Within PBEsol, rhombohedral TaLaSr2O6 [R-3] is found to have a shear modulus (Hill average) of 44.86 GPa, a Young's modulus (Hill average) of 120.6 GPa, an elastic constant C11 of 236.6 GPa, an elastic constant C12 of 116.7 GPa and an elastic constant C13 of 73.12 GPa.
In the lab, unstrained La2Ti2O7 (P21) shows a volume of 12.65 Å³/atom (diffraction). pyrochlore La2Ti2O7 [Fd-3m] (+1% biaxial strain in the (001) plane) was studied in PBEsol, where its volume equals 13 Å³/atom.
Measurements on InRh (Pm-3m) find a volume of 16.32 Å³/atom (diffraction). CsCl-type InRh [Pm-3m] was studied in PBE, where its volume equals 17 Å³/atom.
cubic Li2Mg [Fd-3m] (+1% biaxial strain in the (001) plane) was studied in PBEsol, where its density equals 1.056 g/cm³, its mean distance to the nearest neighbour equals 2.914 Å, its shortest distance from Mg to its first shell of neighbours equals 3.220 Å, its longest distance from Mg to its first shell of neighbours equals 3.392 Å and its strain normal to the (001) plane equals -0.702 %.
Within MACE-MPA-0 (machine-learned potential), VTiSi2 [Pmmm] is found to have a bulk modulus of 151 GPa.
Within MACE-MPA-0 (machine-learned potential), orthorhombic BeSrO2 [Cmcm] is found to have a formation energy of -2.8 eV/atom.
monoclinic Ni3CoSi8 [C2/m] (+1.5% biaxial strain in the (010) plane, other dimensions held) was studied in MACE-MPA-0 (machine-learned potential), where its energy relative to the unstrained cell equals 6.869 meV/atom and its mean in-plane stress, positive in tension equals 5.210 GPa.
trigonal GaBPSb [P3m1] was studied in GLLB-SC (remark: doubtful), where its mean electron effective mass equals 0.37 m_e.